Compound  Space group  Case  Method  Remark  Atomic volume [Å3/atom]  lab value
HfTi2SiO8  Immm  -  SevenNet-0+D3(BJ) (machine-learned potential)  -  10  -
C28H22O2S4  P21/c  -  LDA  -  10  volume 10.96 Å³/atom (173 K, diffraction)
CaPt$_2$Au$_4$  I4/mmm, no. 139  -1.2% uniaxial strain along [110]  HSE06  -  19  -
CuInCl$_4$  C2/m, no. 12  -  rev-vdW-DF2  -  23  -
AgCrTe$_2$  R$\bar{3}$m, no. 166  -  r²SCAN  -  29  -
MgCdPbHgSe$_4$  I$\bar{4}$, no. 82  at 1.5 GPa  vdW-DF2  -  33  -
C$_{12}$H$_{14}$N$_4$O$_2$  P2$_1$/c, no. 14  at 6 GPa  r2SCAN+D3(BJ)  -  7  C12H14N4O2 (P21/c) at ambient pressure: volume 9.33 Å³/atom (288 K, diffraction)
B4NP2As  Pmm2  -  r2SCAN+D3(BJ)  -  15  -
Hf$_4$C$_2$AsS  P$\bar{6}$m2, no. 187  -1% uniaxial strain along [0001]  PET-OMat-S (machine-learned potential)  -  15  -
Ta7TiAu4  I4mm  -  GGA-PBEsol  -  17  -
Sc2InSbO6  R3  -  HSE06  -  13  -
Cu5Zn4Pb  P4/mmm  -  PET-OMAD-S (machine-learned potential)  -  14  -
LiAgC$_2$  P$\bar{6}$m2, no. 187  -1.5% biaxial strain in the (0001) plane  GGA-PBEsol  -  16  -
Mg3HgZnS5  R3m  +1.5% biaxial strain in the (11-20) plane  SevenNet-l3i5 (machine-learned potential)  -  24  -
CsCoS$_2$  Immm, no. 71  -0.75% biaxial strain in the (100) plane  GGA-PBEsol  -  25  -
Sr$_4$Al$_5$Zn  Amm2, no. 38  -  GGA-PBEsol  doubtful: it relaxed to a cell whose proportions differ from the given one's by over 8%  28  -
K2Cu2TiSe4  C222  -  r²SCAN  -  25  -
FeB-type titanium monosilicide  Pnma, no. 62  -  N12  -  14  -
Pd$_2$PtNiSi$_4$  Amm2, no. 38  -  GGA-PBEsol  -  13  -
CuAuAl2Se4  I-4  at 2 GPa  r²SCAN  -  22  -
ZrIn$_6$  Fm$\bar{3}$m, no. 225  -  PET-MAD-S 1.6 (machine-learned potential)  -  25  -
monoclinic indium germanate  -  -3.6% biaxial strain in the (100) plane  GGA-PBEsol  -  13  unstrained In2Ge2O7 (C2/m): volume 12.73 Å³/atom (300 K, diffraction)
Ag$_6$ZnGa  P$\bar{6}$m2, no. 187  at 9 GPa  GGA-PBEsol  -  15  -
Sr$_2$Os$_4$GeP$_3$  Amm2, no. 38  at 12 GPa  r²SCAN  -  17  -
PdNiF6  R-3  spins parallel  GGA-PBEsol  -  12  -
Mg$_6$SiGe$_3$  Amm2, no. 38  -  GGA-PBEsol  -  20  -
Y$_2$CN$_2$O$_2$  P6$_3$/mmc, no. 194  -  MS2  -  14  -
wurtzite magnesium telluride  -  -4.5% uniaxial strain along [11-20]  GGA-PBEsol  -  33  unstrained MgTe (P63mc): volume 32.42 Å³/atom (diffraction)
As$_2$S$_3$ (arsenic trisulfide)  P$\bar{1}$, no. 2  +0.5% uniaxial strain along [010]  r2SCAN+D3(BJ)  -  25  unstrained As2S3 (P-1): volume 24.42 Å³/atom (diffraction)
Ba$_6$MgPbO$_2$  Fm$\bar{3}$m, no. 225  -1% biaxial strain in the (001) plane  LDA  -  31  -
MnRhPd$_6$  P4/mmm, no. 123  -  r²SCAN  doubtful  15  -
SnHBr3  P63  -  r2SCAN+D3(BJ)  -  32  -